{"formula": "PbTaSe₂", "sg": "P-6m2, hexagonal", "xc": "r2SCAN", "enthalpy of formation [eV/atom]": -0.69}
{"formula": "YOsSi", "sg": "Pnma, orthorhombic", "xc": "r2SCAN", "enthalpy of formation [eV/atom]": -0.73}
{"formula": "Gd₂SnI₂", "sg": "R-3m, rhombohedral", "xc": "r2SCAN+rVV10", "enthalpy of formation [eV/atom]": -1.28}
{"formula": "Ba₂Pd", "sg": "Pnma, orthorhombic", "xc": "PBEsol", "enthalpy of formation [eV/atom]": -0.35}
{"formula": "KCuMg₃V₃O₁₂", "sg": "C2/c, monoclinic", "xc": "r2SCAN+U", "enthalpy of formation [eV/atom]": -2.50}
{"formula": "Ca₂Ge₃O₈", "sg": "C2/m, monoclinic", "xc": "r2SCAN", "enthalpy of formation [eV/atom]": -2.36}
{"formula": "Ag₂MgSiSe₃S", "sg": "Pc, monoclinic", "xc": "r2SCAN", "enthalpy of formation [eV/atom]": -0.67}
{"formula": "Fe₂Co₂Al", "sg": "R-3m, rhombohedral", "xc": "r2SCAN", "enthalpy of formation [eV/atom]": -0.28}
{"formula": "Nb3P", "sg": "I-4", "xc": "r2SCAN", "enthalpy of formation [eV/atom]": -0.70}
{"formula": "delafossite LuAgO₂", "sg": "R-3m, rhombohedral", "xc": "r2SCAN", "enthalpy of formation [eV/atom]": -2.47}
{"formula": "CsCl-type YSb", "xc": "r2SCAN", "enthalpy of formation [eV/atom]": -0.94, "observed": "YSb (Fm-3m): formation enthalpy -249.3 kJ/mol (powder, high-temperature direct synthesis calorimetry)"}
{"formula": "AgAl₃Sb₂Te₂", "sg": "P-4m2, tetragonal", "xc": "r2SCAN+rVV10", "enthalpy of formation [eV/atom]": -0.30}
{"formula": "SrBi₄S₇", "sg": "Cm, monoclinic", "xc": "r2SCAN+rVV10", "enthalpy of formation [eV/atom]": -0.77}
{"formula": "Pb3Sn", "sg": "P-4m2", "xc": "r2SCAN", "enthalpy of formation [eV/atom]": 0.15}
{"formula": "V2O4F", "sg": "Cc", "xc": "r2SCAN+U", "enthalpy of formation [eV/atom]": -2.44}
{"formula": "Mg₃Os₂P₂", "sg": "Cmcm, orthorhombic", "xc": "r2SCAN", "enthalpy of formation [eV/atom]": -0.32}
{"formula": "Pt₅AgP", "sg": "P4/mmm, tetragonal", "xc": "r2SCAN", "enthalpy of formation [eV/atom]": -0.21}
{"formula": "CaMnO3", "sg": "Pnma", "xc": "r2SCAN+U+rVV10", "enthalpy of formation [eV/atom]": -2.56, "observed": "formation enthalpy -1238 kJ/mol (powder)"}
{"formula": "ordered Zr₀.₅Ti₀.₅F₃", "sg": "Fm-3m, cubic", "xc": "r2SCAN+U", "enthalpy of formation [eV/atom]": -3.77}
{"formula": "VMo2O6", "sg": "P42/mnm", "xc": "r2SCAN", "enthalpy of formation [eV/atom]": -2.28}
{"formula": "α-SrCN2", "sg": "Pnma", "xc": "r2SCAN", "enthalpy of formation [eV/atom]": -0.98, "observed": "SrCN2 (phase not stated): formation enthalpy -72.5 kcal/mol (298 K)"}
{"formula": "Co₂O₃", "sg": "Pbcn, orthorhombic", "xc": "r2SCAN", "enthalpy of formation [eV/atom]": -1.28}
{"formula": "Nb₃Te₂", "sg": "I4/mmm, tetragonal", "xc": "vdW-DF-cx", "enthalpy of formation [eV/atom]": -0.35}
{"formula": "spinel MnSc₂Se₄", "xc": "r2SCAN", "enthalpy of formation [eV/atom]": -1.68}